Simulation summary

Compound, Symmetry, Case, lab value, Theory, Remark, Result
ScSeF (041), "Cmcm, #63", -, -, r2SCAN meta-GGA, -, specific surface energy 0.5 J/m2
Ba17PbCr12S36 (11-2), "C2, #5", -, -, r2SCAN meta-GGA, may be polar, specific surface energy 0.7 J/m2
stannite Cu2CdGeSe4, I-42m, (001) surface, -, r2SCAN meta-GGA, "on (001), O next to Cu, H to Se", dissociation barrier of adsorbed H2O (r2SCAN) 1.83 eV; kinetic barrier to dissociative adsorption of H2O gas with the r2SCAN meta-GGA 1.45 eV; final-state energy for H2O dissociation onto adjacent sites (r2SCAN) 1.28 eV; TS energy for H2O bond scission calculated with the r2SCAN meta-GGA 1.45 eV
C49 HfSi2, "Cmcm, #63", ISPIN = 1, HfSi2 (Cmcm): volume = 16.23 Å³/atom (diffraction), r2SCAN meta-GGA, -, cell volume per atom 16 Å^3/atom
RhSbTe, "P2_13, #198", "neutral point defect Vac_Te, Te-rich", -, r2SCAN+rVV10, -, E_f 3.7 eV
NbVO5, "Pnma, #62", -, -, r2SCAN meta-GGA, -, computed bandgap energy 2.3 eV
ordered Mg0.8Zn0.2O (31-2), "C2/m, #12", -, -, the study of adsorption in HSE06 (starting from r2SCAN's structures), -, E_ads of H2O (HSE06) -0.49 eV; E_ads of NH3 (HSE06) -0.45 eV; adsorption energy of H2O relative to that of NH3 at the HSE06 level -0.04 eV
kesterite Ag2ZnGeS4, I-4, -, "Ag2ZnGeS4 (tetragonal, I-42m): band gap = 2.5 eV", r2SCAN meta-GGA, -, computed bandgap energy 1.4 eV
Tl3GdBr6, C2, (100) surface, -, r2SCAN+rVV10, -, CO adsorption energy with the functional used in this calculation -0.206 eV; adsorbate bond length d(CO) 1.125 Å
ScCoSi, "Pnma, #62", -, -, GGA-PBEsol, -, cell volume per atom 14 Å^3/atom
Sb4Te2S, "R-3m, #166", neutral point defect Vac_S, -, r2SCAN+rVV10, -, total magnetic moment change ΔM upon vacancy formation 0.00 Bohr magnetons
Al2GeTe, "I-42d, #122", point defect Zn_Al, -, "the study of a defect (r2SCAN+rVV10, against HSE06's band edges)", -, defect formation energy at mid-gap under the most favorable growth conditions 0.46 eV